First-principles data

compound & space group & system & method & remark & result & experiment \\
\hline
silicon(IV) selenide & P4$_{1}$2$_{1}$2, tetragonal & - & GGA-PBE & - & conduction-band effective mass 0.57 mₑ & - \\
Li$_{4}$I$_{3}$Br & Pm-3m, cubic & - & r²SCAN & - & calculated band-gap energy 4.90 eV & - \\
B2 IrAl & Pm-3m, cubic & at 4 gigapascals & AM05 & doubtful & density of states within about 0.2 eV of the Fermi energy 0.219 states/eV per atom; ⟨v$_{F}$⟩ 4.075 10⁵ m/s & - \\
B$_{2}$NP & P3m1, trigonal & at 4.5 gigapascals & revPBE & - & atomic volume 8.8 Å3/atom & - \\
Li3Sb & Fm-3m & - & GGA-PBEsol & - & arithmetic mean of the Voigt and Reuss shear moduli 27.65 GPa; Hill-averaged Young's modulus 65.13 GPa; second-order elastic constant C$_{11}$ 48.41 GPa; second-order elastic constant C$_{12}$ 26.33 GPa; second-order elastic constant C$_{44}$ 50.22 GPa & - \\
calcium dicarbide-I & - & - & r²SCAN+D3(BJ) & - & atomic volume 15.7 Å3/atom & CaC2 (P-1): volume = 16.32 Å³/atom (diffraction) \\
B2 ruthenium monoaluminide & - & at 10 gigapascals & GGA-PBEsol & - & dimensionless electron–phonon coupling λ$_{el}$-ph 0.348; mean free path l$_{e}$ of conduction electrons at 300 K 9.896 nm & - \\
AlBAs$_{2}$ & P-4m2, tetragonal & - & optB88-vdW & - & calculated band-gap energy 0.71 eV & - \\
AlB2-type NbB2 & P6/mmm & - & GGA-PBE & - & frequency of the lowest Γ-point optical mode (negative values denote imaginary frequencies) 412.8 1/cm & - \\
Sr$_{2}$PBr & R-3m, rhombohedral & - & GGA-PBEsol & - & hole effective mass (harmonic mean over directions) 0.673 mₑ; arithmetic mean of the Voigt and Reuss shear moduli 20.42 GPa; Hill-averaged Young's modulus 50.79 GPa; second-order elastic constant C$_{11}$ 67.60 GPa; second-order elastic constant C$_{12}$ 19.61 GPa & - \\
AlB2-type yttrium diboride & P6/mmm, hexagonal & -2.4% isotropic strain within the (0001) plane & GGA-PBEsol & - & phonon-limited in-plane resistivity ρ$_{ab}$ at 300 K 11.21 μΩ-cm; phonon-limited resistivity along the c axis at 300 K 14.98 μΩ-cm; dimensionless electron–phonon coupling λ$_{el}$-ph 0.409; mean free path l$_{e}$ of conduction electrons at 300 K 9.805 nm & unstrained YB2 (P6/mmm): resistivity = 39 μΩ cm (single crystal, in the basal plane, 293 K), resistivity = 39 μΩ cm (300 K) \\
2H-stannic sulfide & - & - & PBE+D3(BJ) & - & calculated smallest direct gap 1.641 eV & smallest direct gap = 2.88 eV (CdI2 type (C6), direct transition, optical absorption) \\
TiPt$_{2}$Al intermetallic & P4mm, tetragonal & - & PET-OMAD-S (machine-learned potential) & - & bulk elastic modulus 166 GPa & - \\
GaAu & P4/nmm & - & r²SCAN & doubtful & ⟨v$_{F}$⟩ 9.071 10⁵ m/s & - \\
calcium magnesium germanide Ca$_{3}$MgGe$_{2}$ & Pn-3m, cubic & - & GGA-PBEsol & - & arithmetic mean of the Voigt and Reuss shear moduli 19.29 GPa; Hill-averaged Young's modulus 49.72 GPa; ω$_{max}$(Γ) of the simulation cell 244.0 1/cm; mixing enthalpy with respect to Fm-3m Mg$_{2}$Ge and Fm-3m Ca$_{2}$Ge 33.25 meV/atom; ν$_{H}$ 0.289; longitudinal wave velocity of the polycrystalline aggregate 4.775 km s⁻¹ & - \\
PtCu$_{2}$Al intermetallic & P-3m1, trigonal & - & RPBE & - & density of states within about 0.2 eV of the Fermi energy 0.432 states/eV per atom; ⟨v$_{F}$⟩ 6.046 10⁵ m/s & - \\
LuNi2Si2 & I4/mmm & - & GGA-PBEsol & - & density of states within about 0.2 eV of the Fermi energy 0.620 states/eV per atom; arithmetic mean of the Voigt and Reuss shear moduli 72.88 GPa; Hill-averaged Young's modulus 188.8 GPa; second-order elastic constant C$_{11}$ 244.5 GPa; second-order elastic constant C$_{12}$ 79.31 GPa; second-order elastic constant C$_{13}$ 122.2 GPa & - \\
zinc-blende ZnO & - & - & GGA-PBE & - & hole effective mass (harmonic mean over directions) 0.342 mₑ & ZnO (wurtzite, P63mc): hole mass = 0.59 m_e (single value) \\
NaHF2 & R-3m & - & HSE06@PBE & - & calculated smallest direct gap 9.148 eV & - \\
gallium aluminum phosphide GaAlP$_{2}$ & P-4m2, tetragonal & -1% isotropic strain within the (001) plane & r²SCAN & - & hole effective mass (harmonic mean over directions) 0.292 mₑ; strain energy per atom 1.781 meV/atom; mean in-plane stress σ$_{∥}$ (positive = tensile) -1.513 GPa & - \\
TiTa$_{2}$Al intermetallic & P4/mmm, tetragonal & using the TiW$_{2}$Al cell parameters & AM05 & - & density of states within about 0.2 eV of the Fermi energy 0.965 states/eV per atom; ⟨v$_{F}$⟩ 3.063 10⁵ m/s & - \\
KLiSe & P4/nmm & - & GGA-PBEsol & - & arithmetic mean of the Voigt and Reuss shear moduli 16.24 GPa; Hill-averaged Young's modulus 40.37 GPa; second-order elastic constant C$_{11}$ 53.04 GPa; second-order elastic constant C$_{12}$ 10.16 GPa; second-order elastic constant C$_{13}$ 17.59 GPa & - \\
rubidium yttrium sulfide RbYS$_{2}$ & R-3m, rhombohedral & +1.6% isotropic strain within the (0001) plane & GGA-PBEsol & - & atomic volume 27.0 Å3/atom & unstrained RbYS2 (R-3m): volume = 26.95 Å³/atom (302 K, diffraction) \\
zinc germanium dinitride & R3m, rhombohedral & - & PET-OMAD-S (machine-learned potential) & - & atomic volume 11.5 Å3/atom & ZnGeN2 (Pna21): volume = 11.40 Å³/atom (diffraction) \\
antifluorite dirubidium telluride & Fm-3m, cubic & - & LDA & - & conduction-band effective mass 0.28 mₑ & - \\
TaC & P-62m & - & r²SCAN & - & (ρλ)_c 12.60 10⁻¹⁶ Ω m² & - \\
AlZrCN & R3m, rhombohedral & - & GGA-PBEsol & - & ΔH$_{f}$ -0.84 eV atom⁻¹ & - \\
Ru$_{3}$Al intermetallic & Immm, orthorhombic & - & GGA-PBE & - & density of states within about 0.2 eV of the Fermi energy 0.931 states/eV per atom; ⟨v$_{F}$⟩ 3.175 10⁵ m/s & - \\
fcc copper & - & - & GGA-PBEsol & - & density of states within about 0.4 eV of the Fermi energy 0.326 states/eV per atom; arithmetic mean of the Voigt and Reuss shear moduli 59.15 GPa; Hill-averaged Young's modulus 158.5 GPa; second-order elastic constant C$_{11}$ 205.7 GPa; second-order elastic constant C$_{12}$ 145.2 GPa; second-order elastic constant C$_{44}$ 92.53 GPa & shear modulus = 48.3 GPa (293 K, isotropic aggregate), Young's modulus = 124 GPa (fcc), C11 = 170 GPa (fcc), C12 = 121 GPa (single crystal, 300 K), C44 = 75.46 GPa (fcc, 300 K, resonant ultrasound spectroscopy) \\
D019 trititanium aluminide & - & at 1.5 gigapascals & GGA-PBEsol & - & lattice parameter a 5.658 Å; unit-cell edge length c 4.588 Å; mass per unit volume 4.453 g cm⁻³; mean distance to the closest neighbouring atom 2.779 Å; minimum first-shell distance around Ti 2.773 Å; d$_{max}$ from Ti to its first coordination shell 2.885 Å & Ti3Al (DO19, P63/mmc) at ambient pressure: density = 4.23 g/cm³; Ti3Al (α2, D0_19, P63/mmc) at ambient pressure: a = 5.782, c = 4.629 Å \\
tin silicide SnSi$_{3}$ & P-4m2, tetragonal & - & GGA-PBEsol & - & mass per unit volume 3.627 g cm⁻³; mean distance to the closest neighbouring atom 2.432 Å; lattice parameter a 4.024 Å; unit-cell edge length c 5.738 Å; average distance from the Sn site to its 4 nearest neighbors 2.556 Å & - \\
cadmium mercury sulfide CdHgS$_{2}$ & P3m1, trigonal & - & PET-OMAD-S (machine-learned potential) & - & second-order elastic constant C$_{44}$ 12.44 GPa; ν$_{H}$ 0.385; longitudinal wave velocity of the polycrystalline aggregate 3.556 km s⁻¹; polycrystalline shear wave velocity 1.541 km s⁻¹; Debye temperature from elastic wave velocities 177.1 K & - \\